According to r²SCAN, Bi2B4O6Se3 (P-3) has a volume of 17.9 Å³/atom.
At the PBEsol+DMFT at 600 K level, Sr2TaVO6 (C2/m, #12) (double counting: following, kelvin: 600) shows a magnetic ions' share of the states at the poorer edge of that gap of 82 %.
At the r2SCAN+U level, MnP2O5F2 (C2) shows a largest atomic moment of 4.10 μB, a magnetisation of 0.00 T and a lead of parallel spins over the best other order of -2 meV per magnetic atom.
At the r2SCAN with spin-orbit coupling level, BiGaO3 (R3c, #161) shows a valley splitting of the valence edge in r2SCAN of 23 meV.
According to HSE06, ZnThO3 (Pnma, #62) has a calculated band gap of 5.08 eV.
At the PBEsol level, BaZnPF (P4/nmm, #129) shows a rise of pressure for each kelvin at fixed volume and 300 K by PBEsol of 2.87 MPa/K.
At the HSE06 level, Cu2WO4 (P2/c, #13) shows a calculated band gap of 2.51 eV. In experiments on Cu2WO4 (P1), the band gap is 1.97 eV (powder, diffuse reflectance).
At the r²SCAN level, Li2VAs2 (P-3m1, #164) shows a volume of 16.5 Å³/atom.
According to HSE06, HgTe (Cmce) has a calculated band gap of 0.47 eV. Experimentally, HgTe (F-43m) has a band gap of 0 eV (a semimetal, at an unstated temperature).
At the r²SCAN level, CaGeF6 (P42/mcm) shows a net magnetic moment of 0.00 μB/atom.
At the DD-RSH-CAM with spin-orbit coupling level, Ga3PSe3 (C222_1, #20) shows a calculated excess of the least direct gap over the band gap by DD-RSH-CAM of 0.00 eV.
At the r²SCAN level, MnAsTe (P2_1/c, #14) shows a net magnetic moment of 1.33 μB/atom.
At the r²SCAN level, SmFeAl (Amm2, #38) (remark: 4f levels left out) shows a calculated band gap of 0.00 eV.
At the PBE level, LiHfPd2Sb2 (I-42d) shows a formation energy of -0.68 eV/atom.
At the r²SCAN level, Cs2SnBiAs (Ima2, #46) shows a volume of 45.9 Å³/atom.
According to PBE, Cs2CuP (Cmcm, #63) has a calculated least direct gap of 1.09 eV.
According to r²SCAN, BaLaMgRuO6 (F-43m, #216) has a volume of 12.6 Å³/atom.
At the r²SCAN level, CaPd2AuSb (P4/nmm, #129) shows a net magnetic moment of 0.00 μB/atom.
According to r²SCAN, TlFe4Te5 (Pmm2) has a largest atomic moment of 2.90 μB, a magnetisation of 0.00 T, a size of the spin polarisation at Fermi level of 0.0 % and a lead of parallel spins over the best other order of -24.9 meV per magnetic atom.
At the HSE06 level, ordered Na0.5Li0.5PbF3 (R3, #146) shows a calculated least direct gap of 5.78 eV.
According to r2SCAN+rVV10, vacancy-ordered double perovskite cesium hexabromotellurate(IV) has a volume of 35.6 Å³/atom. Experimentally, Cs2TeBr6 (Fm-3m) has a volume of 35.85 Å³/atom (diffraction).
According to r2SCAN+U, ordered Sr0.5Ca0.5MnO3 (P312, #149) has a formation energy of -2.51 eV/atom.
At the r2SCAN+rVV10 level, Ca3Fe2O5Br2 (I4mm) shows a net magnetic moment of 0.00 μB/atom.
According to r2SCAN+rVV10, ScPuS3 (Pnma) has a calculated least direct gap of 0.44 eV.